Computed values

Task: estimate the r²SCAN result for PbSnSi4CGe5 [R3] ((0001) in-plane biaxial strain of +2.4%, no out-of-plane cell relaxation).
Answer: mean distance to the nearest neighbour 2.295 Å, shortest distance from Sn to its first shell of neighbours 2.374 Å and longest distance from Sn to its first shell of neighbours 2.612 Å

Q: What does GGA-PBEsol give for CdBe3S4 [P-43m]?
A: The Poisson's ratio (Hill average) is 0.294, the longitudinal speed of sound in a polycrystal is 6.470 km/s, the transverse speed of sound in a polycrystal is 3.496 km/s and the elastic Debye temperature is 455.4 K.

Q: What does rVV10 give for MnC18N5H16O4 [P-1] (+4.5% uniaxial strain along [001], other dimensions held) (remark: doubtful)?
A: The hole mass (harmonic mean over directions) is 1.363 m_e.

Q: What does GGA-PBEsol give for MoV2CrN4 [P-3m1] (under biaxial strain of -1% in the (0001) plane)?
A: The computed band gap is 0.00 eV.

Task: estimate the r²SCAN result for Ni8Co2Ir [C2/m].
Answer: magnetic moment 0.93 μB/atom

Q: What does SCAN+rVV10 give for chrysene (C18H12) (at a pressure of 1 GPa)?
A: The electron effective mass is 1.15 m_e.

Q: What does GGA-PBEsol give for Al6Ni4RuIr [I4mm]?
A: The bulk modulus is 191 GPa.

Task: estimate the HSE result for Y3Pt2Hg3 [P-62m].
Answer: computed band gap 0.00 eV

Q: What does GGA-PBEsol give for Al6NiTi [C2/m] (at a pressure of 2.5 GPa)?
A: The density of states within about 0.2 eV of the Fermi level is 0.420 states/eV per atom.

Task: estimate the GGA-PBEsol result for MnCo2In3 [P4/mmm].
Answer: magnetic moment 0.41 μB/atom

Task: estimate the MACE-MPA-0 (machine-learned potential) result for rocksalt HgO (at a pressure of 16 GPa).
Answer: volume 13.6 Å³/atom
In the lab, HgO (Imm2) at ambient pressure shows a volume of 16.13 Å³/atom (diffraction).

Task: estimate the LAK result for ZnZr4Hf [P4/mmm].
Answer: density of states within about 0.2 eV of the Fermi level 1.159 states/eV per atom